DFT results

CrTiC₂(112̄0) surface (space group #166) (4.4 Å film) was studied in optB86b-vdW (remark: doubtful), where its vacuum work function equals 4.5 eV.
ordered Hf₀.₅Ti₁.₅N(010) surface (space group #38) (10.4 Å film) was studied in DFT (PBE), where its vacuum work function equals 3.6 eV.
Within r2SCAN meta-GGA, the (11-20) surface of Si3C (space group R3m) (9.9 Å film) is found to have a vacuum work function of 4.9 eV.
A (110)-oriented surface of thorium digermanide (ThGe₂) (space group #141) (4.3 Å film) was studied in DFT (PBEsol), where its vacuum work function equals 3.7 eV.
The (10-10) surface of MoIr (space group R-3m) (3.9 Å film) was studied in r²SCAN+rVV10, where its vacuum work function equals 4.8 eV.
A (110)-oriented film of Al₂NiRu (about 10 Å thick, with Ge for the outermost Al) was studied in DFT-LDA, where its vacuum work function equals 5.0 eV.
AuCu3-type In₃Y(111) surface (7.9 Å film) was studied in r²SCAN+rVV10, where its vacuum work function equals 4.0 eV.
Within DFT (PBE), the (010) surface of InSe (space group Pnnm) (22.2 Å film) is found to have a vacuum work function of 4.4 eV. In experiments on InSe (R3m), the work function is 4.5 eV ((001) face, XPS secondary-electron cutoff).
AlInAsSb(112̄0) surface (space group #160) (5.8 Å film) was studied in DFT (PBEsol) (remark: doubtful: the cell's symmetry or starting geometry may have kept it from a lower structure), where its vacuum work function equals 4.3 eV.
Within DFT (PBE), ordered Hf₀.₅Zr₀.₅Al₃(100) surface (space group #107) (8.0 Å film) is found to have a vacuum work function of 4.4 eV.
An atomically thin sheet of WTaS₃Se (space group #12) (2 layers) was studied in r²SCAN+rVV10, where its vacuum work function equals 6.0 eV.
Within DFT (PBE), FeB-type NiY(001) surface (8.1 Å film) is found to have a vacuum work function of 3.1 eV.
An atomically thin sheet of Sn₂Ge₂Te₅Se₃ was studied in r2SCAN meta-GGA (remark: doubtful), where its vacuum work function equals 5.3 eV.
The (110) surface of HfPdBi (space group I4mm) (14.3 Å film) was studied in WC, where its vacuum work function equals 4.0 eV.
Within RPBE, CsCl-type AlSc(110) surface (11.8 Å film) is found to have a vacuum work function of 3.7 eV.
TiWO₄(010) surface (space group #65) (10.3 Å film) was studied in DFT (PBEsol), where its vacuum work function equals 4.7 eV.
Within r2SCAN meta-GGA, SnMoSi(0001) surface (space group #153) (11.7 Å film) is found to have a vacuum work function of 4.2 eV.
An atomically thin sheet of MoTiSe₄ (space group #51) (3 layers) was studied in DFT-LDA, where its vacuum work function equals 5.8 eV.
A sheet of VPt3Se8 (space group P-3m1) (1 layer) was studied in PW91, where its vacuum work function equals 5.3 eV.
Within DFT-LDA, a (100)-oriented surface of iron dichloride (FeCl₂) (space group #136) (5.9 Å film) (remark: not the ground state) is found to have a vacuum work function of 5.5 eV.
Ag₂Pd(100) surface (space group #12) (12.7 Å film) was studied in DFT (PBE), where its vacuum work function equals 4.4 eV.
Within DFT (PBEsol), Al₂GaAs₃(001) surface (space group #71) (11.2 Å film) is found to have a vacuum work function of 4.7 eV.
rocksalt columbium carbide(001) surface (11.1 Å film) was studied in DFT (PBEsol), where its vacuum work function equals 3.8 eV. In experiments on NbC (Fm-3m), the work function is 3.8 eV.
FeTiSb₄(100) surface (space group #97) (6.6 Å film) was studied in DFT (PBE), where its vacuum work function equals 4.8 eV.